First-principles data

HSE06 with spin-orbit coupling where it matters, at 300 K gives Sb4SeS5 (Pmn2_1) (carriers: electrons) a HSE06 electron DOS mass of 1.46 m0.
r2SCAN gives the (112) Ti2Co2SnSe surface (P-4m2) (ISPIN = 1) an ionisation energy of 4.29 eV.
r2SCAN gives Dy6TeO12 (P2_1/c) a mass per unit volume of 8.34 g/cc.
r2SCAN+rVV10 gives Zr5CuAlTe2 (Cmc21) an average volume per atom of 21.4 Å^3/atom.
r2SCAN predicts that the (20-1) FeCo2Ni3Pt3 surface (C2) has a work function Φ of 5.02 eV.
r2SCANh gives rutile TiO2 a net spin moment of 0.00 μ_B/atom.
perturbation theory (r2SCAN) predicts that CaMgSn2Te4 (P4mm) (temperature: 300, bands: hse06, carriers: holes, doping: 19) has an electronic dielectric constant supplied to AMSET of 23.8.
r2SCAN gives the (101) Ti3SnO7 surface (P2_1/m) a surface energy γ of 0.59 J/m2.
As measured, MgH2 (P42/mnm) has a density of 1.45 g/cm³ and a cohesive energy of 2.27 eV per atom. r2SCAN predicts that alpha-MgH2 (P4_2/mnm) has a mass per unit volume of 1.45 g/cc, an energy above the convex hull of competing phases of -265 meV/atom and a cohesion energy of 2.39 eV atom⁻¹.
HSE06 predicts that CdZnSb2 (P2_1/c) has a theoretical direct band gap of 0.77 eV.
r2SCAN with independent particles and r2SCANh's gap gives Bi2Ti2O7 (P3_2) (gap: own, wavelength: 589, thickness: 500) a polarization-dependent absorption edge shift of 0.00 eV, an α(589 nm) of 0.00 per μm, a maximum theoretical power conversion efficiency (PCE) of a solar absorber layer 500 nm thick of 0.4 %, a high-frequency dielectric constant ε∞ in the independent-particle approximation of 5.95 and a constringence of 15.2.
r2SCAN+rVV10 gives MgCdZnAsP (P3m1) an average volume per atom of 20.5 Å^3/atom.
r2SCAN+rVV10 predicts that Bi8Sb (P-3m1) has a net spin moment of 0.00 μ_B/atom.
r2SCAN gives TiAuIn (R3m) a mass per unit volume of 9.56 g/cc and a cohesion energy of 3.84 eV atom⁻¹.
r2SCAN predicts that MnNiSi4 (P4/mmm) (remark: the magnetic order is undecided) has a net spin moment of 0.00 μ_B/atom.
r2SCAN+rVV10 predicts that Bi2HfO4S (Pc) has an interband spacing to the next-higher band at the electron band edge of 0.24 eV, a minimum splitting between the top two valence bands near the VBM of 0.00 eV, a mh* along the lightest direction of 0.48 m0, a hole effective mass in the heaviest direction of 35.22 m0, a splitting between the spin-up and spin-down valence band maxima of 0.00 eV and a vertical energy spacing from the valence band edge to the next band below of 0.00 eV.
In the lab, CuCrS2 (R3m) shows a band gap of 0.83 eV (nanostructure, UV-vis-NIR absorption). HSE06 predicts that CuCrS2 (P6_3mc) has a theoretical energy band gap of 1.45 eV.
r2SCAN+U gives AlIr2V3O12 (Imm2) a theoretical E_gap with SO coupling of 1.06 eV.
r2SCAN+U gives Mg6CoO8 (Fm-3m) an average volume per atom of 9.7 Å^3/atom.
HSE06 predicts that InGaTeO6 (P312) has a net spin moment of 0.00 μ_B/atom.
r2SCAN+rVV10 predicts that Sm11Ni4In9 (Cmmm) has a bulk modulus of 69 GPa.
r2SCAN+rVV10 predicts that the (0001) Sb2Se2S surface (R-3m) has an ionisation energy of 5.41 eV.
r2SCAN gives La3YN4 (I-43m) a formation enthalpy of -1.60 eV atom⁻¹.
Boltzmann equation in r2SCAN predicts that ZrAuIn (F-43m) (temperature: 300) has an orientation-averaged phonon thermal conductivity at 300 K from r²SCAN Boltzmann transport calculations of 12.75 W/(m K), a minimum over directions of the lattice thermal conductivity κl at 300 K from r2SCAN Boltzmann transport of 12.75 W/(m K), a κL anisotropy (max/min) at 300 K from the r²SCAN phonon BTE of 1.00, an average phonon linewidth-to-frequency ratio at 300 K from the Boltzmann transport equation with r2SCAN of 0.53 % and a proportion of κL due to wave-like phonon tunnelling at 300 K (Boltzmann equation, r2SCAN) of 0.49 %.